Computed values

## MoW2TiS8 (space group Pmm2)
GFN1-xTB (tight binding) results
remark: without LO-TO splitting
highest Γ-point phonon frequency: 430 1/cm

## ZrHfO4 (space group P-4m2), sheared by +3.6% between the [001] and [110] axes
GGA-PBEsol results
remark: without LO-TO splitting
highest Γ-point phonon frequency: 657 1/cm

## Al3N2P (space group P3m1)
PET-OMat-S (machine-learned potential) results
remark: without LO-TO splitting
highest Γ-point phonon frequency: 768 1/cm

## TaSe2 (space group P6_3/mmc), +1.5% biaxial strain in (0001), no Poisson relaxation
PBE+D3(BJ) results
remark: without LO-TO splitting
highest Γ-point phonon frequency: 255 1/cm

## Ga3InS4 (space group P3m1)
rVV10 results
remark: without LO-TO splitting
highest Γ-point phonon frequency: 331 1/cm

## CoRuMn2Ge2 (space group P-6m2)
PET-OMat-S (machine-learned potential) results
remark: without LO-TO splitting
highest Γ-point phonon frequency: 285 1/cm

## Ga2InScO6 (space group P-3m1)
SevenNet-0 (machine-learned potential) results
remark: without LO-TO splitting
highest Γ-point phonon frequency: 642 1/cm

## Ga2In3P3As2 (space group R3m), under 1 GPa
GGA-PBEsol results
remark: without LO-TO splitting
highest Γ-point phonon frequency: 340 1/cm

## L10 FeNi
LDA results
remark: without LO-TO splitting
highest Γ-point phonon frequency: 311 1/cm

## InCu (space group P4/mmm)
PET-MAD-S 1.6 (machine-learned potential) results
remark: without LO-TO splitting
highest Γ-point phonon frequency: 146 1/cm

## zinc-blende SiGe (space group F-43m), +1.5% biaxial strain in the (001) plane, other dimensions held
SevenNet-0 (machine-learned potential) results
remark: without LO-TO splitting
highest Γ-point phonon frequency: 326 1/cm
measured: Si0.5Ge0.5 (diamond-type random alloy, Fd-3m): highest zone-centre phonon = 490 cm⁻¹ (film, 300 K, Raman scattering)

## Li2LuInO4 (space group I-4m2), on the lattice of Li2ScInO4
SevenNet-l3i5 (machine-learned potential) results
remark: without LO-TO splitting
highest Γ-point phonon frequency: 563 1/cm

## InSc4LaN6 (space group C2/m)
MACE-MPA-0+D3(BJ) (machine-learned potential) results
remark: without LO-TO splitting
highest Γ-point phonon frequency: 609 1/cm

## B1-MoN (space group Fm-3m)
GGA-PBEsol results
remark: without LO-TO splitting
highest Γ-point phonon frequency: 194 1/cm

## Ge3Si (space group P63mc)
GFN1-xTB (tight binding) results
remark: without LO-TO splitting
highest Γ-point phonon frequency: 323 1/cm

## RuSe2 (space group Pnnm), [010] axis strained uniaxially by -1.6%
GGA-PBEsol results
remark: without LO-TO splitting
highest Γ-point phonon frequency: 298 1/cm